Calculations on CuSe3Br (Pmna, #53) with PBE0 yield a calculated smallest direct gap of 3.15 eV.
Calculations on LuLF (LiLuF4) (I41/a, #88) with r2SCAN yield a ΔEf of -4.01 eV atom⁻¹.
Calculations on LaRh (Cmcm, #63) with BLYP yield an average volume per atom of 25.5 Å3/atom.
In the lab, ZrO2 (P42/nmc) shows a static permittivity of 26 (tetragonal, ceramic, 298 K, at 100 kHz). Calculations on zirconium oxide (ZrO2) (P42/nmc, #137) with r2SCAN yield a static εr of 55.9.
As measured, RbInS2 (C2/c) has a = 11.065, b = 11.064, c = 15.58 Å (single crystal, 153 K, single-crystal X-ray diffraction, on the paper's own axes). With r2SCAN, we obtain for RbInS2 (C2/c, #15) an a-axis lattice constant of 11.192 Å, a lattice parameter b of 11.192 Å, a c of 15.739 Å and a beta of 100.24 °.
In experiments on KInSe2 (C2/c), the volume is 31.17 Å³/atom (diffraction). Calculations on KInSe2 (C2/c, #15) with PBE yield an average volume per atom of 33.4 Å3/atom.
When SmRh2 (Fd-3m) is measured, a = 7.492 Å (MgCu2 type, Rh-rich). Calculations on cubic Laves phase SmRh2 with r2SCAN yield an a-axis lattice constant of 7.557 Å.
Calculations on NaV2O4 (C2/c, #15) with r2SCAN+D4 yield a spin moment of vanadium of 1.15 Bohr magnetons.
In experiments on GaV4Se8 (F-43m), the volume is 20.02 Å³/atom (diffraction). Calculations on lacunar spinel GaV4Se8 (F-43m, #216) with r2SCAN+D4 yield an average volume per atom of 20.1 Å3/atom.
As measured, KFeO2 (Pbca) has a formation enthalpy of -691 kJ/mol (298 K, thermochemical tables). With HSE06+D3, we obtain for potassium monoferrite (KFeO2) (Pbca, #61) a ΔEf of -1.84 eV atom⁻¹.
In the lab, Na2SiO3 (Cmc21) shows a volume of 12.58 Å³/atom (diffraction). With r2SCANh, we obtain for disodium metasilicate (Na2SiO3) (Cmc21, #36) an average volume per atom of 12.7 Å3/atom.
Calculations on SrMgF4 (P21) with vdW-DF3-opt2 yield a ΔEf of -3.90 eV atom⁻¹.